{"compound": "silicon carbide", "space_group": "Ama2", "method": "GFN1-xTB (tight binding)", "remark": "doubtful: it relaxed to a cell whose proportions differ from the given one's by over 8%", "V/N [Å3/atom]": 12.0, "experiment": "SiC (R3m): volume = 10.33 Å³/atom (diffraction)"}